Calculated properties

With WC, we obtain for NbRu$_{2}$Pt intermetallic (space group #12) a mean atomic volume of 14.7 A^3/atom.

With PET-OMAD-S (machine-learned potential), we obtain for CdSnSTe (space group #25) a mean atomic volume of 27.1 A^3/atom.

Calculations on MgCdZn$_{2}$S$_{4}$ (magnesium cadmium zinc sulfide) (space group #111) with DFT-r2SCAN yield a mean atomic volume of 21.7 A^3/atom.

With PET-OMAD-S (machine-learned potential), we obtain for CaTaP$_{2}$ (calcium tantalum phosphide) (space group #166) a mean atomic volume of 18.7 A^3/atom.

With DFT (LDA), we obtain for Ti$_{3}$Ru$_{2}$Ga intermetallic (space group #123) a mean atomic volume of 14.2 A^3/atom.

Calculations on RbYTe$_{2}$ (rubidium yttrium telluride) (space group #160) with DFT-r2SCAN yield a mean atomic volume of 37.8 A^3/atom.

Calculations on PtSi (platinum silicide) (space group #129) with DFT-PBEsol yield a mean atomic volume of 14.3 A^3/atom. Measurements on PtSi (Pnma) find a volume of 14.95 Å³/atom (diffraction).

Calculations on In$_{2}$Al$_{2}$As$_{3}$P (space group #25) with DFT-r2SCAN yield a mean atomic volume of 24.8 A^3/atom.

With vdW-DF3-opt1, we obtain for K$_{2}$Ca$_{2}$PAs (space group #99) a mean atomic volume of 30.9 A^3/atom.

Calculations on TiNiAl$_{4}$ intermetallic (space group #38) with DFT-PBEsol yield a mean atomic volume of 14.3 A^3/atom.

Calculations on Mg$_{2}$Sn$_{3}$O$_{8}$ (magnesium tin oxide) (space group #12) with DFT-r2SCAN yield a mean atomic volume of 12.4 A^3/atom.

Calculations on Ca$_{2}$MnO$_{3}$ (calcium manganese oxide) (space group #71) with DFT-PBEsol yield a mean atomic volume of 12.3 A^3/atom.

With SevenNet-l3i5+D3(BJ) (machine-learned potential), we obtain for cyclohexasulfur (S) (at p = 2 GPa) (remark: doubtful: it relaxed to a cell whose proportions differ from the given one's by over 8%) a mean atomic volume of 19.7 A^3/atom. Measurements on S (R-3) at ambient pressure find a volume of 23.56 Å³/atom (183 K, diffraction).

With r2SCAN+rVV10, we obtain for Hg$_{5}$SeTe$_{4}$ (space group #82) a mean atomic volume of 33.5 A^3/atom.

Calculations on ScMnAsO (space group #129) with DFT-r2SCAN yield a mean atomic volume of 15.4 A^3/atom.

With GFN1-xTB (tight binding), we obtain for rocksalt PbSe a mean atomic volume of 26.0 A^3/atom. In experiments on it, the volume is 28.71 Å³/atom (diffraction).

Calculations on AgGaGeO4 (space group I-4) with PET-OMAD-S (machine-learned potential) yield a mean atomic volume of 14.6 A^3/atom.

Calculations on Cd$_{2}$GeSiSb$_{4}$ (space group #82) (at p = 3 GPa) with PET-OMat-S (machine-learned potential) yield a mean atomic volume of 30.1 A^3/atom.

Calculations on MgCdSe2 (space group R3m) with GAM yield a mean atomic volume of 29.4 A^3/atom.

Calculations on Mg5CdO6 (space group Amm2) with DFT-r2SCAN yield a mean atomic volume of 11.8 A^3/atom.

Calculations on Na$_{2}$TiTeO$_{6}$ (space group #148) with CAM-B3LYP+SOC yield a mean atomic volume of 10.8 A^3/atom.

Calculations on In3Ga5P2As6 (space group R3m) (at 3 GPa) with DFT-r2SCAN yield a mean atomic volume of 23.2 A^3/atom.

With PET-OMat-S (machine-learned potential), we obtain for YFe$_{2}$Ga$_{2}$C (yttrium iron gallium carbide) (space group #123) (+1.5% (001) biaxial strain) a mean atomic volume of 13.9 A^3/atom.

Calculations on Pb$_{2}$Zn$_{3}$CdO$_{6}$ (lead zinc cadmium oxide) (space group #5) with DFT-PBEsol yield a mean atomic volume of 13.1 A^3/atom.